DFT results

* Au<sub>3</sub>PdTh<sub>2</sub> (P-6m2): MACE-MPA-0 (machine-learned potential) E<sub>f</sub> -0.73 eV atom⁻¹
* ordered Sc<sub>0.75</sub>Al<sub>0.25</sub>N (P2/c): RPBE (remark: doubtful: it includes the strain energy of another functional's geometry) E<sub>f</sub> -1.69 eV atom⁻¹
* ZnY<sub>2</sub>P<sub>2</sub>Br<sub>2</sub> (R3m): r2SCAN E<sub>f</sub> -1.36 eV atom⁻¹
* zinc-blende GaN: LDA E<sub>f</sub> -0.95 eV atom⁻¹; vs measured: GaN (P63mc): formation enthalpy = -130 kJ/mol (a quantity whose measured values have been debated)
* NbTiHf<sub>2</sub>N<sub>4</sub> (Pmn2<sub>1</sub>): PBE E<sub>f</sub> -1.53 eV atom⁻¹
* InSe (Pnnm), started as P21/c: LDA E<sub>f</sub> -0.49 eV atom⁻¹; vs measured: InSe (phase not stated): formation enthalpy = -118 kJ/mol (powder, 298.15 K, uncertainty 13 kJ/mol, auxiliary data not documented, oxygen combustion calorimetry)
* AlB<sub>5</sub>P<sub>6</sub> (Amm2): vdW-DF-cx (remark: doubtful: it includes the strain energy of another functional's geometry) E<sub>f</sub> 0.18 eV atom⁻¹
* MgHg7S6Se2 (P3m1): PBEsol E<sub>f</sub> -0.33 eV atom⁻¹
* Ru<sub>6</sub>Ta<sub>5</sub>Ti (P2/m): SCAN (remark: doubtful: it includes the strain energy of another functional's geometry) E<sub>f</sub> -0.50 eV atom⁻¹
* ZrFeN<sub>2</sub>Cl (F222): PBEsol E<sub>f</sub> -0.63 eV atom⁻¹
* NbWSe<sub>2</sub>Te<sub>2</sub> (P3m1): rev-vdW-DF2 E<sub>f</sub> -0.46 eV atom⁻¹
* HfSnS<sub>2</sub>Se<sub>2</sub>, free-standing 2D crystal: r2SCAN E<sub>f</sub> -0.99 eV atom⁻¹
* Zr2S3Se (P3m1): PET-OMAD-S (machine-learned potential) (remark: doubtful: it includes the strain energy of another functional's geometry) E<sub>f</sub> -1.53 eV atom⁻¹
* Li<sub>3</sub>NO<sub>4</sub> (Pnma): LDA E<sub>f</sub> -1.64 eV atom⁻¹
* SrCu<sub>2</sub>O<sub>2</sub> (I4<sub>1</sub>/amd): MACE-MPA-0 (machine-learned potential) E<sub>f</sub> -1.48 eV atom⁻¹
* SrSiSb (R3): PBEsol E<sub>f</sub> -0.37 eV atom⁻¹
* AlIn<sub>5</sub>As<sub>6</sub> (Cm): PBE E<sub>f</sub> -0.27 eV atom⁻¹
* TiCu<sub>2</sub>SrSe<sub>4</sub> (Ama2): PBEsol E<sub>f</sub> -0.92 eV atom⁻¹
* AgCaAs (P6<sub>3</sub>/mmc): MACE-MPA-0 (machine-learned potential) E<sub>f</sub> -0.74 eV atom⁻¹
* Zn5SSe2Te2 (R3m): SevenNet-l3i5 (machine-learned potential) E<sub>f</sub> -0.60 eV atom⁻¹
* ordered TiGe<sub>0.5</sub>Si<sub>1.5</sub> (Aem2): SCAN (remark: doubtful: it includes the strain energy of another functional's geometry) E<sub>f</sub> -0.29 eV atom⁻¹
* ilmenite-type TaLiO<sub>3</sub>: revTPSS E<sub>f</sub> -2.62 eV atom⁻¹; vs measured: TaLiO3 (hexagonal, R3c): formation enthalpy = -1419.2 kJ/mol (298 K)
* ordered CoGa<sub>0.6</sub>Al<sub>0.4</sub> (R-3m): PBE E<sub>f</sub> -0.39 eV atom⁻¹
* stannite ZnCu<sub>2</sub>GeS<sub>4</sub> (I-42m): r2SCAN (remark: doubtful: it includes the strain energy of another functional's geometry) E<sub>f</sub> -0.57 eV atom⁻¹